Computed values

* Zn3S2Se [P3m1]: Stillinger-Weber (force field) (remark: without LO-TO splitting) highest optical phonon frequency at Γ 461 cm^-1
* CsVBr3 [P6_3/mmc], (10-10) in-plane biaxial strain of +4.5%: DFT (PBEsol) (remark: not the ground state; without LO-TO splitting) highest optical phonon frequency at Γ 272 cm^-1
* C, sheet, -1% uniaxial strain in its plane, at right angles to a shortest lattice vector: PET-MAD-S 1.6 (machine-learned potential) (remark: without LO-TO splitting) highest optical phonon frequency at Γ 1390 cm^-1
* CsCl-type HfPt: rSCAN (remark: without LO-TO splitting) highest optical phonon frequency at Γ 101 cm^-1
* S [P3121], +2.4% biaxial strain in the (11-20) plane, other dimensions held: PET-OMat-S+D3(BJ) (machine-learned potential) (remark: without LO-TO splitting) highest optical phonon frequency at Γ 452 cm^-1; vs observed: unstrained S (orthorhombic S8, Fddd): highest zone-centre phonon 470 cm⁻¹ (powder, Raman)
* ZrNbSi2 [Pmmm], pressure: 2.5 GPa: DFT (PBE) (remark: without LO-TO splitting) highest optical phonon frequency at Γ 391 cm^-1
* NbCr4MoC6 [P-6m2]: PET-OMat-S (machine-learned potential) (remark: without LO-TO splitting) highest optical phonon frequency at Γ 727 cm^-1
* SnGe4Si7 [Cm]: PET-MAD-S 1.6 (machine-learned potential) (remark: without LO-TO splitting) highest optical phonon frequency at Γ 480 cm^-1
* AgCu2In [P4/mmm]: DFT-LDA (remark: without LO-TO splitting) highest optical phonon frequency at Γ 198 cm^-1
* ordered ZnS0.5Se0.5 [P3m1]: DFT (PBEsol) (remark: without LO-TO splitting) highest optical phonon frequency at Γ 303 cm^-1
* LaIrSi3 [I4mm], (001) in-plane biaxial strain of -1%: r2SCAN meta-GGA (remark: without LO-TO splitting) highest optical phonon frequency at Γ 382 cm^-1
* CSi2O6 [C222]: MACE-MPA-0 (machine-learned potential) (remark: without LO-TO splitting) highest optical phonon frequency at Γ 1206 cm^-1
* 2H-tungsten diselenide, sheared by +1.5% between the [1-100] and [0001] axes: PBE+D3(BJ) (remark: without LO-TO splitting) highest optical phonon frequency at Γ 306 cm^-1; vs observed: unstrained WSe2 (P63/mmc): highest zone-centre phonon 310 cm⁻¹ (resonant Raman scattering)
* MgMnF4 [Cmmm]: DFT (PBE) (remark: without LO-TO splitting) highest optical phonon frequency at Γ 473 cm^-1
* ordered Hf0.5Zr0.25Ti0.25O2 [P-4m2], (001) in-plane biaxial strain of +0.8%: DFT-LDA (remark: without LO-TO splitting) highest optical phonon frequency at Γ 667 cm^-1
* gadolinia [P-4m2]: rigid-ion Morse (force field) (remark: without LO-TO splitting) highest optical phonon frequency at Γ 600 cm^-1; vs observed: Gd2O3 (Ia-3): highest zone-centre phonon 569 cm⁻¹ (powder, Raman)
* BaI2 [Fm-3m]: DFT (PBEsol) (remark: without LO-TO splitting) highest optical phonon frequency at Γ 81 cm^-1
* rock salt thallium(I) bromide [Fm-3m]: DFT (PBEsol) (remark: without LO-TO splitting) highest optical phonon frequency at Γ 61 cm^-1; vs observed: TlBr (Pm-3m): zone-centre TO phonon 43 cm⁻¹ (table mostly at 300 K)
* CaMg2Bi2 [P-3m1], -1.5% strain applied along the [11-20] axis: SevenNet-0 (machine-learned potential) (remark: without LO-TO splitting) highest optical phonon frequency at Γ 187 cm^-1
* MoSe2, sheet: DFT (PBEsol) (remark: without LO-TO splitting) highest optical phonon frequency at Γ 356 cm^-1
* NaIn [Pmmn]: DFT (PBEsol) (remark: without LO-TO splitting) highest optical phonon frequency at Γ 192 cm^-1
* NbPbC2 [P-3m1]: PET-OMAD-S (machine-learned potential) (remark: without LO-TO splitting) highest optical phonon frequency at Γ 643 cm^-1
* lithium hexafluoroaurate [R-3], (0001) in-plane biaxial strain of +1.6%: DFT (PBEsol) (remark: without LO-TO splitting) highest optical phonon frequency at Γ 613 cm^-1
* germanium monoselenide, sheet, constrained to the GeS lattice: DFT (PBEsol) (remark: without LO-TO splitting) highest optical phonon frequency at Γ 225 cm^-1